DFT results

Compound	Space group	System	Functional	Remark	Highest Γ-point phonon frequency [cm^-1]	experimental value
Ti2Nb2Ru	No. 139	-	PBEsol	without LO-TO splitting	314	-
TiPtSi	No. 216	under an applied pressure of 4 GPa	PBEsol	without LO-TO splitting	308	-
W3MoS4O4	No. 6	-2% strain applied along the [100] axis	rVV10	without LO-TO splitting	613	-
NaAlPH	No. 186	under an applied pressure of 2.5 GPa	PBEsol	without LO-TO splitting	1649	-
B2Ga2Al3P7	No. 160	constrained to the B2Ga2Al3As7 lattice	r2SCAN	without LO-TO splitting	653	-
HfAl2Mn3	No. 123	-	r2SCAN	without LO-TO splitting	292	-
B19 TiPd	Pmma	+2.25% shear strain between [001] and [100]	SevenNet-l3i5 (machine-learned potential)	without LO-TO splitting	197	-
HgZn4S4Te	R3m	-	PET-MAD-S 1.6 (machine-learned potential)	without LO-TO splitting	334	-
YInGa	P3m1	-	PBEsol	without LO-TO splitting	200	-
YCo2SiP	I4mm	-	PBEsol	without LO-TO splitting	398	-
Tl2CdF4	No. 139	-	r2SCAN	without LO-TO splitting	430	-
Ag4Pd4Ge	No. 139	-	MACE-MPA-0 (machine-learned potential)	without LO-TO splitting	168	-
V3Mo2	No. 166	-	PBEsol	without LO-TO splitting	277	-
silver iodide	No. 164	-	PBEsol+D3(BJ)	without LO-TO splitting	139	AgI (P63mc): highest zone-centre phonon 112 cm⁻¹ (nanostructure, Raman scattering)
Sr2Cu2In	No. 71	-	PBEsol	without LO-TO splitting	140	-
Ru2PtAl3	No. 65	-	PET-OMat-S (machine-learned potential)	without LO-TO splitting	340	-
Zn2InGa3O8	No. 166	-	MACE-MPA-0 (machine-learned potential)	without LO-TO splitting	618	-
BaPtInSn2	No. 44	under biaxial strain of +1.6% in the (001) plane	PET-OMAD-S (machine-learned potential)	without LO-TO splitting	171	-
Li2AlCoO4	No. 10	-	PET-OMat-S (machine-learned potential)	without LO-TO splitting	633	-
VPd2Au	No. 123	+1.5% strain along [100], no Poisson relaxation	SevenNet-0 (machine-learned potential)	without LO-TO splitting	220	-
NbZrW	No. 74	-	PET-MAD-S 1.6 (machine-learned potential)	without LO-TO splitting	325	-
La2ScSnN	No. 123	-	PBEsol	without LO-TO splitting	355	-
Sc3YAlN5	No. 107	-	PET-MAD-S 1.6 (machine-learned potential)	without LO-TO splitting	801	-
Ti3Zn2Sn	P4/mmm	on the lattice of Ti3Zn2Ga	SevenNet-0 (machine-learned potential)	without LO-TO splitting	274	-